DFT results

formula; space group; system; measured; theory; remark; result
Ga2CuLiSe4; I-4; -; -; DFT (r2SCAN); -; "calculated density 4.863 g/cc; average distance from each atom to its closest neighbor 2.432 Å; a-axis length 5.699 Å; unit-cell parameter c 11.06 Å; average distance from the Li site to its 4 nearest neighbors 2.498 Å"
rock-salt GaN; -; under 10 GPa pressure; GaN (P63mc) at ambient pressure: density 6.15 g/cm³ (298 K); DFT (PBEsol); -; "calculated density 7.683 g/cc; average distance from each atom to its closest neighbor 2.084 Å; shortest distance between gallium and a neighbouring atom 2.084 Å"
AlGaAs2; Cm; P3m1 ordering; -; DFT (PBE); -; "calculated density 4.304 g/cc; average distance from each atom to its closest neighbor 2.487 Å"
tetragonal TiBaO3; P4mm; -; density 6000 kg/m³ (tetragonal), a = 3.992, c = 4.036 Å (ferroelectric tetragonal perovskite, 300 K); DFT (LDA); -; "calculated density 6.309 g/cc; average distance from each atom to its closest neighbor 2.087 Å; a-axis length 3.932 Å; unit-cell parameter c 3.970 Å; average distance from the Ba site to its 8 nearest neighbors 2.770 Å"
Co2CdZnO4; Cm; -; -; DFT (PBE); not the ground state; "calculated density 5.684 g/cc; average distance from each atom to its closest neighbor 2.002 Å; a-axis length 12.33 Å; lattice constant b 3.321 Å; unit-cell parameter c 5.784 Å; conventional-cell β 117.5 deg"
MoNb2VSi8; P4/mmm; -; -; DFT (LDA); -; "calculated density 5.721 g/cc; average distance from each atom to its closest neighbor 2.578 Å; a-axis length 3.188 Å; unit-cell parameter c 15.92 Å; average distance from the Nb site to its 10 nearest neighbors 2.660 Å"
NaKH2O2; Pm; -; -; DFT (PBEsol); -; "calculated density 2.022 g/cc; average distance from each atom to its closest neighbor 1.461 Å; a-axis length 3.875 Å; lattice constant b 3.832 Å; unit-cell parameter c 5.530 Å; conventional-cell β 106.0 deg"
InScO3; R3c; -; -; DFT (PBE); -; "calculated density 5.490 g/cc; average distance from each atom to its closest neighbor 2.091 Å; a-axis length 5.459 Å; unit-cell parameter c 14.61 Å; average distance from the Sc site to its 6 nearest neighbors 2.147 Å"
NbNa3O8; I-42m; -; -; DFT (PBEsol); -; "calculated density 3.257 g/cc; average distance from each atom to its closest neighbor 1.753 Å; a-axis length 6.174 Å; avg. 1NN shell distance (Na site) 2.695 Å"
Ni2LuSi2; I4/mmm; -; -; DFT (PBEsol); -; "calculated density 8.202 g/cc; average distance from each atom to its closest neighbor 2.408 Å; a-axis length 3.870 Å; unit-cell parameter c 9.424 Å; average distance from the Lu site to its 18 nearest neighbors 3.072 Å"
ZnRh2O4; Fd-3m; +1% biaxial strain in the (001) plane; -; DFT (PBE); -; "calculated density 6.900 g/cc; average distance from each atom to its closest neighbor 2.046 Å; smallest first-neighbour distance of rhodium 2.064 Å; d_max from Rh to its first coordination shell 2.071 Å; lattice strain perpendicular to the (001) planes -1.133 %"
NbTiSi4; P2_1/m; -; -; DFT (r2SCAN); -; "calculated density 4.808 g/cc; average distance from each atom to its closest neighbor 2.500 Å; a-axis length 7.080 Å; lattice constant b 3.580 Å; unit-cell parameter c 7.120 Å; conventional-cell β 104.4 deg"
VMoSe4; P-6m2; -; -; rev-vdW-DF2; -; "calculated density 6.318 g/cc; average distance from each atom to its closest neighbor 2.516 Å; a-axis length 3.311 Å; unit-cell parameter c 12.81 Å; average distance from the Se site to its 3 nearest neighbors 2.516 Å"
C2Si; P3m1; -; -; DFT (PBE); -; "calculated density 3.206 g/cc; average distance from each atom to its closest neighbor 1.703 Å; a-axis length 2.718 Å; unit-cell parameter c 16.88 Å; average distance from the C site to its 4 nearest neighbors 1.676 Å"
Ga4P3As; Cm; -; -; DFT (PBEsol); -; "calculated density 4.478 g/cc; average distance from each atom to its closest neighbor 2.362 Å; a-axis length 12.88 Å; lattice constant b 3.886 Å; unit-cell parameter c 6.724 Å; conventional-cell β 100.1 deg"
VTaSe5; I4mm; -; -; DFT (PBE); -; "calculated density 3.931 g/cc; average distance from each atom to its closest neighbor 2.375 Å; a-axis length 6.663 Å; unit-cell parameter c 11.93 Å; average distance from the Se site to its 2 nearest neighbors 2.422 Å"
Co2Cu; P-6m2; -; -; DFT (PBE); -; "calculated density 8.920 g/cc; average distance from each atom to its closest neighbor 2.463 Å; a-axis length 2.503 Å; unit-cell parameter c 24.90 Å; average distance from the Cu site to its 12 nearest neighbors 2.539 Å"
BiCuCs2Cl6; P4/mmm; -; -; DFT (PBEsol); -; "calculated density 4.306 g/cc; average distance from each atom to its closest neighbor 2.731 Å; a-axis length 5.341 Å; unit-cell parameter c 10.15 Å; average distance from the Cl site to its 2 nearest neighbors 2.626 Å"
rock-salt SrTe; Fm-3m; +1.2% uniaxial strain along [001]; unstrained SrTe (rock-salt, Fm-3m): density 4.83 g/cm³; DFT (PBE); -; "calculated density 4.662 g/cc; average distance from each atom to its closest neighbor 3.357 Å; smallest first-neighbour distance of strontium 3.357 Å; d_max from Sr to its first coordination shell 3.402 Å; average transverse strain -0.151 %"
Mg3PbS2Se2; Cmmm; -; -; DFT (PBEsol); -; "calculated density 4.929 g/cc; average distance from each atom to its closest neighbor 2.681 Å; a-axis length 7.877 Å; lattice constant b 10.93 Å; unit-cell parameter c 3.930 Å; average distance from the Pb site to its 4 nearest neighbors 2.891 Å"
Nb2NiO6; P4_2/mnm; -; -; DFT (PBEsol); -; "calculated density 5.665 g/cc; average distance from each atom to its closest neighbor 1.981 Å; a-axis length 4.719 Å; unit-cell parameter c 8.964 Å; average distance from the Ni site to its 6 nearest neighbors 2.044 Å"
ZrN; P6_3/mmc; -; ZrN (fcc, Fm-3m): density 7.09 g/cm³; DFT (PBEsol); -; "calculated density 7.113 g/cc; average distance from each atom to its closest neighbor 2.311 Å; a-axis length 3.170 Å; unit-cell parameter c 5.645 Å; average distance from the Zr site to its 6 nearest neighbors 2.311 Å"
BiNaS2; R-3m; -; -; DFT (r2SCAN); -; "calculated density 5.160 g/cc; average distance from each atom to its closest neighbor 2.858 Å; a-axis length 4.041 Å; unit-cell parameter c 20.22 Å; average distance from the Na site to its 6 nearest neighbors 2.919 Å"
Zn2SSe; P-4m2; -; -; DFT (PBE); -; "calculated density 4.595 g/cc; average distance from each atom to its closest neighbor 2.400 Å; a-axis length 3.955 Å; unit-cell parameter c 5.586 Å; average distance from the Zn site to its 4 nearest neighbors 2.422 Å"
Te; Pm-3m; -; Te (hexagonal (trigonal symmetry), P3121): density 6.24 g/cm³ (298 K); PBE+D3(BJ); -; "calculated density 6.758 g/cc; average distance from each atom to its closest neighbor 3.153 Å; a-axis length 3.153 Å; shortest distance between tellurium and a neighbouring atom 3.153 Å"
VSbO2Se2; Cmmm; -; -; DFT (PBEsol); -; "calculated density 5.892 g/cc; average distance from each atom to its closest neighbor 2.126 Å; a-axis length 6.457 Å; lattice constant b 9.137 Å; unit-cell parameter c 3.465 Å; average distance from the Sb site to its 4 nearest neighbors 2.208 Å"
Ga2MgP2; P6_3/mmc; -; -; DFT (PBE); -; "calculated density 3.806 g/cc; average distance from each atom to its closest neighbor 2.492 Å; a-axis length 3.768 Å; unit-cell parameter c 16.02 Å; average distance from the Mg site to its 6 nearest neighbors 2.750 Å"
beta-GaSe; -; -; density 5.03 g/cm³ (hexagonal), a = 3.742, c = 15.919 Å (β, hexagonal); PBE+D3(BJ); -; "calculated density 5.032 g/cc; average distance from each atom to its closest neighbor 2.460 Å; a-axis length 3.771 Å; unit-cell parameter c 15.94 Å; shortest distance between gallium and a neighbouring atom 2.443 Å"
MgLi2Sb2O7; I4/mmm; -; -; DFT (PBE); -; "calculated density 4.604 g/cc; average distance from each atom to its closest neighbor 2.036 Å; a-axis length 3.925 Å; unit-cell parameter c 18.43 Å; average distance from the Sb site to its 6 nearest neighbors 1.982 Å"
AuCs2Cl4; I4/mmm; -; -; DFT (PBEsol); -; "calculated density 4.507 g/cc; average distance from each atom to its closest neighbor 2.780 Å; a-axis length 5.229 Å; unit-cell parameter c 16.30 Å; avg. 1NN shell distance (Cl site) 2.558 Å"
CaMnO3; Pm-3m; -; -; DFT (LDA); not the ground state; "calculated density 4.760 g/cc; average distance from each atom to its closest neighbor 1.993 Å; a-axis length 3.681 Å; shortest distance between manganese and a neighbouring atom 1.841 Å"
GaY2BN4; P3m1; -; -; DFT (PBEsol); -; "calculated density 4.844 g/cc; average distance from each atom to its closest neighbor 1.880 Å; a-axis length 3.440 Å; unit-cell parameter c 10.52 Å; average distance from the Y site to its 4 nearest neighbors 2.177 Å"